At the r²SCAN+rVV10 level, Nb<sub>2</sub>SnO<sub>7</sub> in Cm shows a calculated least direct gap of 2.97 eV.
At the r²SCAN level, Li3NbO3 in R-3 shows a largest atomic moment of 0.20 μB and a magnetisation of 0.06 T.
At the r²SCAN level, a (1 0 0) slab of Fe<sub>4</sub>LiN<sub>4</sub> in I4/m shows a work function of 4.43 eV.
At the r²SCAN level, AuMgYO<sub>3</sub> in R3m shows a volume of 14.8 Å³ per atom.
According to r²SCAN, Co3Cu5 in P4/mmm has a calculated band gap of 0.00 eV.
At the r²SCAN+rVV10 level, the (111) surface of Ba2AuBi in Fm-3m shows an ionization potential of 2.90 eV.
According to HSE, Cd<sub>2</sub>VO<sub>7</sub>P in P2<sub>1</sub> has a calculated least direct gap of 4.67 eV and a calculated band gap with spin-orbit coupling of 4.47 eV.
According to r²SCAN, a (11-20) slab of SnTi<sub>2</sub> in P6<sub>3</sub>/mmc has a surface energy of 1.46 J/m².
According to r²SCAN, Pt<sub>2</sub>Ca<sub>2</sub>O<sub>5</sub> in P2<sub>1</sub>/m has a net moment of 0.00 μB per atom.
At the r²SCAN level, Mo<sub>4</sub>B in Cmcm shows a net moment of 0.00 μB per atom.
At the r²SCAN+rVV10 level, MoO2 in Pbcn (no spin) shows a volume of 10.7 Å³ per atom. As measured, MoO2 (P21/c) has a volume of 10.96 Å³/atom (diffraction).
At the an optimally tuned hybrid with spin-orbit coupling level, Y2MgTe4 in Fd-3m shows a calculated band gap of 1.55 eV.
According to r²SCAN, Fe<sub>4</sub>Nb<sub>4</sub>Ge<sub>3</sub>Si<sub>4</sub> in I4/mmm has a volume of 13.8 Å³ per atom.
At the r²SCAN level, RuFeMg<sub>2</sub>O<sub>6</sub> in R3 shows a density of 4.84 g/cm³ and a cohesive energy of 5.13 eV/atom.
According to r²SCAN, TaCoSi2 in Immm has a density of 9.57 g/cm³, an energy above competing phases of 42 meV/atom, a cohesive energy of 6.02 eV/atom and a states at Fermi level of 0.55 per eV per atom.
According to HSE, SbNS<sub>2</sub>F<sub>6</sub> in C2/m has a calculated band gap of 3.43 eV.